DFT results

## orthorhombic Ti-Ir compound TiIr in Cmcm
r²SCAN results
rigidity modulus: 90 GPa
Young's modulus: 238 GPa

## trigonal magnesium platinum molybdenum oxide MgPtMoO₆ in P312
r²SCAN results
crystal density: 6.82 g/cc
energy relative to competing phases: 142 meV/atom
atomization energy per atom: 5.07 eV per atom

## orthorhombic yttrium magnesium oxide YMgO in Cmce
r²SCAN results
heat of formation: -2.1 eV per atom

## orthorhombic indium gallium nitride InGaN₂ in Pna2₁
r2SCAN+rVV10 results
atomic volume: 13 A^3/atom

## NaTa7Nb2W4Se2 in P4/mmm
r²SCAN results
rigidity modulus: 49 GPa
Young's modulus: 132 GPa

## orthorhombic Li-Rh-Al compound LiRhAl₂(001) surface in Cmme
GGA-PBEsol results
vacuum work function: 2.8 eV

## In3Ir(BO3)4 in P-1, element: O
GIPAW in r2SCAN-L, on the structure from r2SCAN results
site-averaged isotropic shift δ_iso of ¹⁷O: 25 ppm
largest ¹⁷O CSA span: 280 ppm

## double perovskite TiMgLa₂O₆, neutral Vac(O) center
r²SCAN results
total magnetic moment change ΔM upon vacancy formation: 0.00 μ_B

## rhombohedral Sr-Rh compound Sr₂Rh₃(0001) surface in R3̄m
r²SCAN results
γ_surf: 0.4 J m-2

## Ba35ZnO36 in P3m1
r2SCAN0 results
heat of formation: -2.7 eV per atom

## monoclinic Ca₄TeS₃ in P2₁/m
HSE results
calculated smallest direct gap: 2.22 eV
calculated band gap with SOC: 2.12 eV

## rhombohedral copper vanadium molybdenum sulfide CuVMo₃S₈ in R3m
r²SCAN results
equilibrium crystal shape (ECS) elongation: 1.01
Wulff shape flatness: 1
dominant facet family's share of the equilibrium crystal shape (ECS) area: 97 %
surface energy weighted by Wulff facet area fractions: 0.50 J m-2
ΔEf (5 nm particle): -0.777 eV per atom
sphericity Ψ of the equilibrium particle shape: 0.81

## orthorhombic Zr₂HfCN₂(130) surface in Immm
r²SCAN results
γ_surf: 1.7 J m-2

## trigonal WSeS in P31c
HSE results
calculated electronic band gap: 1.7 eV
experiment: WSeS (P3m1): optical gap 1.9 eV (film, 1 layer, 0 K, photoluminescence)

## tetragonal zinc palladium oxide ZnPdO₂(102) surface in P4₂/mmc
r²SCAN results
vacuum work function: 5.3 eV

## Mn11Fe2Co25 in P-1
r²SCAN results
calculated electronic band gap: 0.0 eV

## wurtzite MgTe in P63mc
G₀W₀@r2SCAN (with r2SCAN's spin-orbit coupling added) results
calculated lowest direct energy gap at the G0W0 level including spin–orbit interaction: 3.82 eV
calculated Eg,dir − Eg (G0W0+SOC): 0.00 eV

## hexagonal Ta-Ir compound TaIr₇(0001) surface in P6̄m2
r²SCAN results
γ_surf: 2.3 J m-2

## tetragonal AlGaBeGeN₄ in I4̄
HSEsol results
net magnetic moment μ: 0.0 Bohr magnetons per atom

## monoclinic ScCu₂YTeSe₃ in Pm
HSE results
heat of formation: -1.3 eV per atom

## monoclinic thallium gallium titanium oxide Tl₉GaTi₃O₁₂(001) surface in Pm
r²SCAN results
γ_surf: 0.2 J m-2

## Th2O3Te in P4/nmm
HSE results
calculated electronic band gap: 1.7 eV

## α′-CoFe(210) surface
r²SCAN results
γ_surf: 2.9 J m-2

## monoclinic Ta-Co compound TaCo in C2
r²SCAN results
atomic volume: 14 A^3/atom

## ilmenite TiNiO₃(0001) surface in R3̄, on: cation
r2SCAN+U results
H₂O adsorption energy (ΔE_ads) at a cationic metal or metalloid center: -0.93 eV
NH₃ adsorption energy (ΔE_ads) at a cationic metal or metalloid center: -1.11 eV
ΔΔE_ads(H₂O − NH₃) at a metal/metalloid ion site: 0.18 eV

## orthorhombic Ge₃Si₅ in Pmma
r2SCAN+rVV10 results
calculated electronic band gap: 0.4 eV

## K2Ti3O6 in P21/m
r²SCAN results
bulk modulus: 83 GPa

## monoclinic IrSiS in P2₁/c, carriers: holes
HSE06 without spin-orbit coupling, averaged at 300 K, over all directions results
direction-averaged hole mass mh* from HSE06 without SOC: 0.41 m_e

## rhombohedral lithium indium vanadium oxide Li₃InV₂O₈ in R3, start: r²SCAN
G₀W₀@r2SCAN results
G0W0-corrected r2SCAN minimum direct band gap: 5.89 eV
smallest vertical gap minus band gap by single-shot GW on r2SCAN orbitals: 0.05 eV

## rhombohedral bismuth indium oxide BiInO₃ in R3̄
vdW-DF3-opt2 results
heat of formation: -1.5 eV per atom

## Th2ScC2As in P63/mmc
r²SCAN results
crystal density: 8.38 g/cc
energy relative to competing phases: 166 meV/atom
atomization energy per atom: 6.39 eV per atom
N(EF): 0.13 per eV per atom

## orthorhombic indium iodide InI in Pnma
HSE06+D3 results
calculated smallest direct gap: 1.69 eV
calculated band gap with SOC: 1.48 eV
crystal density: 5.84 g/cc
experiment: InI (orthorhombic, Cmcm): density 5.31 g/cm³ (298 K)